Computed values

Calculations on a neutral vacancy on the K sublattice (V_{K}) in K₃B₆O₁₀Cl in R3m, #160 (60-atom simulation cell) with DD-RSH-CAM yield a theoretical largest energy gap near the Fermi level of 7.681 eV and a highest spin magnetic moment among all atomic sites of 0.576 μB.
Calculations on 1T-HfSe₂ with B3PW91 yield a theoretical largest energy gap near the Fermi level of 1.536 eV and a theoretical electronic gap between occupied and empty levels of 1.536 eV. Experiment gives it a band gap of 1.1 eV.
With DFT-HSE06, we obtain for Se substituting for O (site 3 of 5) in CaGe2O5 in P-1 (3.33% Se) a theoretical largest energy gap near the Fermi level of 3.728 eV and a theoretical electronic gap between occupied and empty levels of 3.728 eV.
Calculations on neutral interstitial Zn (Znᵢ) in SrZnO₂ in P3₁21, #152 (36-atom simulation cell) with DD-RSH-CAM yield a theoretical largest energy gap near the Fermi level of 3.793 eV and a theoretical electronic gap between occupied and empty levels of 3.793 eV. Measurements on SrZnO2 (Pnma) find a band gap of 3.95 eV (nanostructure, optical absorption edge).
With DFT (LDA), we obtain for Ir substituting for Nb in palmierite-type Ba3Nb2O8 in R-3m (1 in 4) (remark: doubtful) a theoretical largest energy gap near the Fermi level of 2.206 eV.
Calculations on Se replacing O (Se_{O}) (site 1 of 4) in SrGa₄O₇ in C2/c, #15 (1/14 substitution) with DD-r2SCANH yield a theoretical largest energy gap near the Fermi level of 3.885 eV and a theoretical electronic gap between occupied and empty levels of 3.885 eV.
With MS-B86bl, we obtain for P substituting for S in AgHgSBr in Pmma (1 in 8) a theoretical largest energy gap near the Fermi level of 1.308 eV and a theoretical electronic gap between occupied and empty levels of 0.000 eV.
Calculations on chalcopyrite AgGaTe₂ with DD-PBE0 yield a theoretical largest energy gap near the Fermi level of 0.885 eV and a theoretical electronic gap between occupied and empty levels of 0.885 eV. In experiments on it, the band gap is 1.32 eV (chalcopyrite, 300 K).